{"formula": "WV2CrN4", "sg": "Cmmm", "xc": "MACE-MPA-0 (machine-learned potential)", "E_form [eV per atom]": -0.6}
{"formula": "MgHF", "sg": "Ima2", "xc": "DFT (r2SCAN)", "E_form [eV per atom]": -2.1}
{"formula": "CaMgW4O10", "sg": "Amm2", "xc": "DFT (PBEsol)", "E_form [eV per atom]": -2.0}
{"formula": "Cd2GeSe4", "sg": "Ama2", "xc": "DFT (LDA)", "remark": "doubtful: it includes the strain energy of another functional's geometry", "E_form [eV per atom]": -0.3}
{"formula": "FeNiAl2", "sg": "P4/mmm", "xc": "MACE-MPA-0 (machine-learned potential)", "E_form [eV per atom]": -0.5, "experimental value": "AlFe0.5Ni0.5 (alloy, Pm-3m): formation enthalpy = -89 kJ/mol, or -0.4612 eV/atom (high-temperature direct synthesis calorimetry)"}
{"formula": "Cd2Hg2S3Te", "sg": "Pmmm", "xc": "DFT (PBEsol)", "E_form [eV per atom]": -0.2}
{"formula": "CaIn2O4", "sg": "Fd-3m", "xc": "BEEF-vdW", "E_form [eV per atom]": -2.1}
{"formula": "MgBe4SSe4", "sg": "R3m", "xc": "PET-OMat-S (machine-learned potential)", "E_form [eV per atom]": -0.9}
{"formula": "Hf2Zr4RuSn2", "sg": "Amm2", "xc": "WC", "remark": "doubtful: it includes the strain energy of another functional's geometry", "E_form [eV per atom]": -0.4}
{"formula": "AgHg2InSe2S2", "sg": "Pc", "xc": "DFT (r2SCAN)", "E_form [eV per atom]": -0.4}
{"formula": "Sc5Ag4Tl", "sg": "P4/mmm", "xc": "DFT (r2SCAN)", "E_form [eV per atom]": -0.3}
{"formula": "AgMn2SbTe4", "sg": "I-42m", "xc": "DFT (PBEsol)", "remark": "not the ground state", "E_form [eV per atom]": 0.1}
{"formula": "Ni5Cu2Sn", "sg": "I4/mmm", "xc": "optB88-vdW", "remark": "doubtful: it includes the strain energy of another functional's geometry", "E_form [eV per atom]": -0.1}
{"formula": "W4IrRhAl6", "sg": "P-3m1", "xc": "PET-OMat-S (machine-learned potential)", "E_form [eV per atom]": -0.3}
{"formula": "LiAlSe2", "sg": "I-42d", "xc": "DFT (r2SCAN)", "remark": "doubtful: it includes the strain energy of another functional's geometry", "E_form [eV per atom]": -1.3}
{"formula": "BaPbO2", "sg": "P4/mmm", "xc": "RPA@r2SCAN", "E_form [eV per atom]": -1.9}